Crystal, Symmetry, System, Method, Remark, Result, experiment
YOs2Si2, I4/mmm, -, r²SCAN, -, lattice constant a 4.168 Å; lattice constant c 9.606 Å, a = 4.135 Å (diffraction)
Mg3PtGa3Ge2, P-62m, "(10-10) surface, 11.7 Å film", GGA-PBEsol, -, density of states within about 0.2 eV of the Fermi level 0.302 states/eV per atom, -
tetragonal Pd2ScTi, #123, "(110) facet, d_slab = 4.5 Å", SOGGA, doubtful: it includes the strain energy of another functional's geometry, surface energy 1.54 J/m², -
trigonal TaSi2 (tantalum disilicide), #153, "silver atom occupying a silicon lattice site, 1 out of 18", MN15-L, -, density of states within about 0.4 eV of the Fermi level 0.260 states/eV per atom, -
L12 Rh3Ta, -, -, WC, -, density of states within about 0.4 eV of the Fermi level 0.633 states/eV per atom, -
monoclinic AuFePd3, #15, -, GGA-PBEsol, -, density of states within about 0.2 eV of the Fermi level 0.722 states/eV per atom; spin polarisation near the Fermi level -57.72 %; shear modulus (Hill average) 61.33 GPa; Young's modulus (Hill average) 166.4 GPa; largest spin moment on one atom 3.268 μB; Poisson's ratio (Hill average) 0.357, -
hexagonal Al2CIn, #194, -, PET-OMAD-S (machine-learned potential), -, bulk modulus 105 GPa, -
SnZnSSe, P3m1, "sheet, 2 layers", HISS, -, calculated band gap 1.72 eV, -